Nd2Ni5B4 (C2/m): calculated and measured properties

Volume. Calculations give 12.32 Å³/atom with r²SCAN and 12.47 Å³/atom with PBE. Measurements give 12.45 Å³/atom (diffraction).